Simulation summary

According to DFT (PBE), AlN (space group #216) has a bulk modulus K of 194 GPa. Experimentally, AlN (wurtzite, P63mc) has a bulk modulus of 220 GPa.
At the rVV10 level, cubic SrHfO₃ (at a pressure of 4.5 GPa) shows a bulk modulus K of 181 GPa.
According to DFT (PBE), Mg₄HfSiO₈ (space group #12) has a bulk modulus K of 146 GPa.
At the PET-MAD-S 1.6 (machine-learned potential) level, NaF (space group F-43m) shows a bulk modulus K of 37 GPa. When NaF (Fm-3m) is measured, the bulk modulus is 45.7 GPa.
According to MACE-MPA-0+D3(BJ) (machine-learned potential), InAlS3 (space group R32) has a bulk modulus K of 93 GPa.
At the PET-OMat-S+D3(BJ) (machine-learned potential) level, HfS₃ (space group #11) shows a bulk modulus K of 43 GPa.
According to SevenNet-0 (machine-learned potential), BaPbF₂Br₂ (space group #166) has a bulk modulus K of 32 GPa.
According to SevenNet-l3i5+D3(BJ) (machine-learned potential), YTaIBr7 (space group P1) has a bulk modulus K of 12 GPa.